DFT results

At the PET-OMAD-S+D3(BJ) (machine-learned potential) level, rhombohedral HgZnSeTe (R3m) (-1% [11-20] uniaxial strain) shows a wavenumber of the lowest-lying optical phonon at the Brillouin zone centre (negative if imaginary) of 24.27 cm^-1.
According to PBE, hexagonal NaCuHg intermetallic (P-6m2) has a wavenumber of the lowest-lying optical phonon at the Brillouin zone centre (negative if imaginary) of 60.78 cm^-1.
According to PBEsol, ScCu2 (I4/mmm) (at 10 GPa) has a unit-cell parameter a of 3.168 Å, a unit-cell parameter c of 8.090 Å, a density ρ of 7.037 g/cm3, an average nearest-neighbor distance of 2.577 Å, a shortest Sc–neighbor distance in the first coordination shell of 2.632 Å and a longest Sc bond length in the first coordination shell of 2.649 Å.
At the PBE level, rhombohedral Bi2RuFeO6 (bismuth ruthenium iron oxide) (R3) (+2% biaxial strain parallel to (0001), zero out-of-plane strain) shows a spin polarisation near the Fermi level of 29.25 % and a largest atomic spin magnetic moment of 3.600 μ_B.
According to r²SCAN, hexagonal antiperovskite NaBa3N has a N(E) within ~0.2 eV of EF of 0.672 states/eV per atom.
At the PBEsol level, PtS (P42/mmc) (-3% biaxial strain in the (100) plane) (remark: without LO-TO splitting) shows a highest optical phonon frequency at Γ of 513 cm^-1.
According to MACE-MPA-0 (machine-learned potential), cubic NaSn3 intermetallic (Pm-3m) (+1.2% [001] uniaxial strain) (remark: without LO-TO splitting) has a highest optical phonon frequency at Γ of 151 cm^-1.
At the PET-OMat-S (machine-learned potential) level, tetragonal In4NPAs2 (P-42m) shows a shear modulus (VRH average) of 27.93 GPa, a Young's modulus (Voigt–Reuss–Hill average) of 72.67 GPa, a second-order elastic constant C11 of 86.07 GPa, a second-order elastic constant C12 of 48.23 GPa, a second-order elastic constant C13 of 47.99 GPa and a second-order elastic constant C33 of 87.41 GPa.
According to PBEsol, monoclinic Y5InN6 (yttrium indium nitride) (P2/m) has a mean atomic volume of 14.0 Å³ per atom.
According to r²SCAN, tetragonal Mn6IrNiN2 (manganese iridium nickel nitride) (P4/mmm) has a N(E) within ~0.2 eV of EF of 1.184 states/eV per atom.
According to LDA, hexagonal TaWN2 (tantalum tungsten nitride) (P-6) (at the lattice parameters of TaTiN2) has a N(E) within ~0.4 eV of EF of 0.455 states/eV per atom.
At the PET-OMat-S (machine-learned potential) level, tetragonal RuFe2Pt intermetallic (P4/mmm) shows an incompressibility of 154 GPa.
According to PBEsol, a sheet of TiO2 has an ionization potential of 8.36 eV.
According to rVV10, hexagonal NbSnMo2S8 (niobium tin molybdenum sulfide) (P-6m2) has a theoretical electronic band gap of 0.00 eV.
At the PET-MAD-S 1.6+D3(BJ) (machine-learned potential) level, zircon-type yttrium arsenate shows a mean atomic volume of 13.0 Å³ per atom. Measurements on it find a volume of 12.40 Å³/atom (diffraction).
According to revTPSS, α-Sn (Fd-3m) has a mean atomic volume of 35.1 Å³ per atom. Measurements on it find a volume of 34.19 Å³/atom (diffraction).
At the LDA level, tetragonal AgIn intermetallic (P4/mmm) shows a N(E) within ~0.2 eV of EF of 0.332 states/eV per atom and an average vF of 11.86 10⁵ m/s.
At the r²SCAN level, β-silver telluride (P21/c) ((010)-plane biaxial strain: +1.6%) shows a longest Te bond length in the first coordination shell of 3.173 Å and a lattice strain perpendicular to the (010) planes of -1.755 %.
At the EAM (force field) level, CoFe (R-3m) shows a mean atomic volume of 11.3 Å³ per atom. As measured, CoFe (Pm-3m) has a volume of 11.66 Å³/atom (diffraction).
According to PET-MAD-S 1.6 (machine-learned potential), monoclinic zirconia ((100)-plane biaxial strain: +0.8%) has a mean atomic volume of 11.9 Å³ per atom. Measurements on unstrained ZrO2 (P21/c) find a volume of 11.73 Å³/atom (298 K, diffraction).
According to LAK, Cd4SnSiO8 (F-43m) has an electron effective mass of 0.23 m₀.
According to PBE, LaCoPtSi2 (I-4m2) has a N(E) within ~0.2 eV of EF of 0.549 states/eV per atom, a spin polarisation near the Fermi level of 18.11 % and a largest atomic spin magnetic moment of 0.854 μ_B.
At the HSE06 level, rutile hafnium oxide (P42/mnm) (under uniaxial strain of -3% in the [100] direction, other dimensions fixed) shows a theoretical electronic band gap of 5.83 eV. Experimentally, unstrained HfO2 (P21/c) has a band gap of 5.9 eV.
At the HSE06 level, orthorhombic Pb2BiTaO6 (lead bismuth tantalum oxide) (Amm2) (+3.38% [001]/[100] shear strain) shows a theoretical electronic band gap of 2.61 eV.